| Crystal | Space group | Case | Theory | Remark | Result | measured |
|---|---|---|---|---|---|---|
| MoAg | Cmmm | +1% equibiaxial strain in (100) | DFT (PBE) | - | atomic volume 16.5 A^3/atom | - |
| Ni3Ga2Sn2 | Cm | - | SevenNet-l3i5 (machine-learned potential) | - | atomic volume 16.4 A^3/atom | - |
| ScPb2TaO6 | Amm2 | - | MACE-MPA-0 (machine-learned potential) | - | atomic volume 14.3 A^3/atom | - |
| CaPb3 | Pm-3m | - | DFT (PBEsol) | doubtful | DOS within ~0.2 eV of E_F 0.492 states/eV per atom; average band velocity magnitude at E_F 4.936 10⁵ m/s | - |
| L12 LaPd3 | Pm-3m | - | CHGNet 0.3.0 (machine-learned potential) | - | B_0 104 GPa | - |
| cubic CsGeBr3 | Pm-3m | - | DFT-LDA | - | atomic volume 31.6 A^3/atom | - |
| zinc-blende CdS | - | ε_[111] = -0.75%, uniaxial | revPBE+D3 | - | atomic volume 24.6 A^3/atom | unstrained CdS (F-43m): volume 24.81 Å³/atom (diffraction) |
| Y2InGaO6 | P-6m2 | +1% biaxial strain in the (10-10) plane | PBE0@PBE | - | calculated energy gap 4.56 eV | - |